First-principles data

bixbyite O3Sc2; HSE06; lattice thermal conductivity along the a axis at 300 K from the Boltzmann transport equation with HSE06 14.25 W/mK; phononic thermal conductivity κ_ph parallel to the crystallographic b axis at 300 K from the BTE at the HSE06 level 14.25 W/mK; lattice thermal conductivity along the c axis at 300 K (BTE, HSE06) 14.25 W/mK; MFP below which phonons contribute 50% of κ_lat at 300 K (HSE06, BTE) 71.8 nm; Tr(κ_L)/3 of the isotope-pure crystal at 300 K from the phonon Boltzmann equation with HSE06 14.29 W/mK; four-phonon scattering fraction for heat-carrying phonons at 300 K (BTE, HSE06) 2.0 % [experimental value: thermal conductivity 16.5 W/(m K) (single crystal), thermal conductivity 17 W/(m K) (polycrystal, 300 K)]
CrF4Sr (I4/mcm); HSE06 (remark: without scattering by spins); lattice thermal conductivity along the a axis at 300 K from the Boltzmann transport equation with HSE06 3.55 W/mK; phononic thermal conductivity κ_ph parallel to the crystallographic b axis at 300 K from the BTE at the HSE06 level 3.55 W/mK; lattice thermal conductivity along the c axis at 300 K (BTE, HSE06) 3.88 W/mK; Tr(κ_L)/3 of the isotope-pure crystal at 300 K from the phonon Boltzmann equation with HSE06 3.66 W/mK; κ_ph at 300 K along the most thermally conductive direction, from the BTE at the HSE06 level 3.88 W/mK